Computed values

In<sub>6</sub>Al<sub>2</sub>As<sub>5</sub>PSb<sub>2</sub> (Imm2, No. 44)
functional: PET-MAD-S 1.6 (machine-learned potential)
longitudinal sound velocity v<sub>l</sub> (polycrystalline): 4.176 km/s
v<sub>t</sub> (polycrystal): 2.241 km/s
Debye temperature from elastic wave velocities: 244.7 K

Mn<sub>2</sub>P(10-10) slab (P-62m, No. 189), 5.2 Å slab
functional: DFT (PBEsol)
γ<sub>surf</sub>: 2.36 J/m2

InGaSc<sub>2</sub>O<sub>6</sub> (Cm, No. 8)
functional: DFT (PBEsol)
formation enthalpy: -2.63 eV/atom

In5GaTe2Se4 (Cm), sheet, 2 layers
functional: PBE+D3(BJ)
remark: doubtful
VBM depth below vacuum: 5.50 eV

beta-Li<sub>2</sub>SO<sub>4</sub> (P2<sub>1</sub>/c, No. 14)
functional: DFT-LDA
remark: doubtful: it includes the strain energy of another functional's geometry
formation enthalpy: -2.20 eV/atom
expt.: formation enthalpy -1436.4 kJ/mol (298.15 K, solution calorimetry)

CdZnSe<sub>2</sub> (P-4m2, No. 115)
functional: Stillinger-Weber (force field)
volume per atom: 25.1 Å³/atom

GeS (R3m, No. 160), neutral Ge on the S site (Ge<sub>S</sub>), 32-atom host supercell, Ge-rich regime
functional: DFT (PBEsol)
formation energy E<sub>f</sub>: 1.11 eV

zinc-blende AlAs (F-43m), (110) surface, 4.0 Å film
functional: DFT-LDA
γ<sub>surf</sub>: 0.75 J/m2

SiGe (Pm), neutral Si-on-Ge antisite (site 3 of 4), 32-atom cell
functional: optB88-vdW
calculated widest gap in the density of states around E<sub>F</sub>: 0.401 eV
calculated ε(lowest unoccupied) − ε(highest occupied): 0.401 eV
expt.: Si0.5Ge0.5 (alloy, amorphous): optical gap 1.43 eV (film, hydrogenated a-Si,Ge:H, about 50 at.% Ge, magnetron sputtered, Tauc plot)

WRuN (P4/nmm, No. 129)
functional: DFT (PBEsol)
formation enthalpy: -0.15 eV/atom

TiMoTe4 (P-6m2), neutral Te-on-Mo antisite, 24-atom cell
functional: rev-vdW-DF2
D(E) averaged from about 0.4 eV below to about 0.4 eV above E<sub>F</sub>: 0.659 states/eV per atom

SnSi<sub>2</sub>Ge<sub>3</sub> (I-4m2, No. 119)
functional: DFT (PBE)
remark: doubtful: the gap is so narrow that the bands may be inverted
electron effective mass: 0.11 m₀

Ga2In6SbAs7 (Amm2)
functional: PET-OMat-S+D3(BJ) (machine-learned potential)
isotropic shear modulus μ (Hill approximation): 26.17 GPa
Young's modulus (Voigt–Reuss–Hill average): 67.62 GPa
frequency of the highest optical mode at Γ in the computed cell: 235.8 cm-1
ΔH<sub>mix</sub> relative to GaIn<sub>3</sub>As<sub>4</sub> (Pmm2) and GaIn<sub>3</sub>Sb<sub>4</sub> (Pmm2): 3.203 meV/atom

TiTaCAl (R3m, No. 160)
functional: optB88-vdW
calculated VBM–CBM gap: 0.00 eV

SnCuO<sub>2</sub> (P4mm, No. 99), nanosheet, 2L
functional: PBE+D3(BJ)
mean nearest-neighbour (NN) spacing: 2.024 angstrom
vertical distance between the top and bottom atoms: 5.923 angstrom
average interlayer distance d: 4.368 angstrom

Bi<sub>3</sub>SbTe<sub>6</sub> (Pm, No. 6), nanosheet, number of layers: 1
functional: MACE-MPA-0+D3(BJ) (machine-learned potential)
cleavage energy E<sub>cl</sub>: 0.49 J/m2

LiOsO3 (R-3c), (11-20) surface, 7.6 Å film
functional: DFT (PBEsol)
work function φ: 5.24 eV

HfZr<sub>4</sub>N<sub>5</sub> (C2/m, No. 12)
functional: DFT (PBEsol)
D(E) averaged from about 0.4 eV below to about 0.4 eV above E<sub>F</sub>: 0.313 states/eV per atom

CdPbSTe(11-20) slab (R3m, No. 160), 6.3 Å slab
functional: DFT (r2SCAN)
mean nearest-neighbour (NN) spacing: 2.681 angstrom
separation of the film's two opposite outermost atomic planes: 5.352 angstrom
minimum nearest-neighbour distance: 2.515 angstrom

BeCoNiGe (F-43m, No. 216)
functional: DFT (PBEsol)
lowest optical-branch frequency at the BZ center (negative for an imaginary mode): 200.8 cm-1

C15 CaIr<sub>2</sub>, neutral Ir on the Ca site (Ir<sub>Ca</sub>), 24-atom host supercell
functional: DFT (PBE)
D(E) averaged from about 0.4 eV below to about 0.4 eV above E<sub>F</sub>: 0.946 states/eV per atom

Mg<sub>2</sub>SnGeO<sub>6</sub> (R3, No. 146), substitutional Al on the Ge site (Al<sub>Ge</sub>), site fraction 1/4
functional: r²SCAN+D3(BJ)
total spin moment m<sub>s</sub> of the cell: 1 μ_B
largest local spin magnetic moment μ<sub>spin</sub>: 0.106 μ_B

LiZrSiP(100) slab (P4/nmm, No. 129), 3.5 Å slab
functional: DFT (PBE)
remark: doubtful: it includes the strain energy of another functional's geometry
γ<sub>surf</sub>: 1.47 J/m2

w-BN(11-20) slab, 7.6 Å slab
functional: DFT (PBE)
calculated minimum direct band gap: 4.245 eV
expt.: BN (hexagonal (layered), P63/mmc): smallest direct gap 6.42 eV (film, 300 K, photocurrent excitation spectroscopy)

TiAlC<sub>2</sub> (R-3m, No. 166)
functional: PET-OMAD-S (machine-learned potential)
volume per atom: 9.8 Å³/atom

Cd<sub>4</sub>P<sub>6</sub>ICl (C2, No. 5)
functional: DFT (PBEsol)
formation enthalpy: -0.32 eV/atom

CdZnO<sub>2</sub> (R3m, No. 160), neutral missing Zn atom (v<sub>Zn</sub>), 28-atom supercell, referenced to the pure elements
functional: DFT (PBEsol)
formation energy E<sub>f</sub>: 5.36 eV

Na<sub>2</sub>MnN<sub>2</sub>(11-20) slab (P-3m1, No. 164), 4.5 Å slab
functional: DFT (PBEsol)
calculated VBM–CBM gap: 0.00 eV

Fe<sub>2</sub>NiO<sub>3</sub>, (001)-oriented film, t ≈ 13 Å, outermost Fe atoms replaced with Co
functional: DFT (PBE)
mean nearest-neighbour (NN) spacing: 2.079 angstrom
vertical distance between the top and bottom atoms: 11.02 angstrom
nearest-neighbour separation between a substitutional atom and the host film: 2.110 angstrom

NbS<sub>2</sub>(001) slab (P4<sub>2</sub>/mnm, No. 136), 6.6 Å slab
functional: SevenNet-l3i5 (machine-learned potential)
γ<sub>surf</sub>: 0.69 J/m2

ThCr2Si2-type BaRh2As2 (I4/mmm), (101) surface, 11.5 Å film
functional: DFT (r2SCAN)
mean nearest-neighbour (NN) spacing: 2.580 angstrom
separation of the film's two opposite outermost atomic planes: 10.57 angstrom
minimum nearest-neighbour distance: 2.350 angstrom

SrBiO<sub>2</sub>Cl(100) slab (Cmcm, No. 63), 11.4 Å slab
functional: PBE0
VBM depth below vacuum: 7.21 eV